{"formula": "orthorhombic CuTaS3", "sg": "Pnma, orthorhombic", "case": "(001) surface plane, 17.5 Å film", "expt.": "bulk CuTaS3 (Pnma): band gap 1.24 eV (photoluminescence)", "xc": "HSE06", "calculated smallest direct gap [eV]": 1.209}
{"formula": "orthorhombic ordered Ga0.8Al0.2P", "sg": "Imm2, orthorhombic", "case": "neutral Va_P (next to 2 Al and 2 Ga), 30-atom cell, from the pure elements", "xc": "PET-OMat-S (machine-learned potential)", "defect formation energy [eV]": 3.5}
{"formula": "orthorhombic In2GaTe3", "sg": "Immm, orthorhombic", "case": "(100) surface plane, 6.5 Å film", "xc": "MACE-MPA-0 (machine-learned potential)", "surface energy [J/m²]": 0.3}
{"formula": "γ-cesium lead triiodide", "case": "(010) surface plane, 9.8 Å film", "expt.": "CsPbI3 (orthorhombic perovskite, Pnma): ionisation energy 6.25 eV (film, UPS with fitted band onset)", "xc": "PBE", "ionization potential [eV]": 5.8}
{"formula": "CdI2-type magnesium iodide", "case": "two-dimensional crystal, 2 layers", "xc": "LDA", "electron affinity [eV]": 3.1}
{"formula": "orthorhombic Ge3Si2C", "sg": "Imm2, orthorhombic", "case": "neutral Va_Ge (next to 4 Si), 30-atom cell", "xc": "PBE", "density of states within about 0.4 eV of the Fermi level [states/eV per atom]": 0.093}
{"formula": "orthorhombic TiNbO4", "sg": "Cmmm, orthorhombic", "case": "(010) surface plane, 6.8 Å film", "xc": "PBEsol", "mean distance to the nearest neighbour [Å]": 1.906, "distance between the film's outermost nuclei [Å]": 6.211, "shortest distance between two atoms [Å]": 1.852}
{"formula": "NbSiC2", "sg": "P3m1", "xc": "PET-OMat-S (machine-learned potential)", "bulk modulus [GPa]": 186}
{"formula": "calcite calcium carbonate", "case": "neutral Va_Ca, 40-atom cell, from the pure elements", "xc": "LDA", "remark": "doubtful: it includes the strain energy of another functional's geometry", "defect formation energy [eV]": 10.4}
{"formula": "Li6VCl8", "sg": "Fm-3m", "xc": "HSE06", "remark": "doubtful", "calculated widest gap near the Fermi level [eV]": 4.439}
{"formula": "orthorhombic ZrNb2", "sg": "Fmmm, orthorhombic", "case": "(010) surface plane, 4.9 Å film", "xc": "PW91", "work function [eV]": 4.4}
{"formula": "Cu2Sb-type MnAlGe", "sg": "P4/nmm", "case": "(100) surface, 5.8 Å film", "xc": "LDA", "net moment [μB per atom]": 0.8}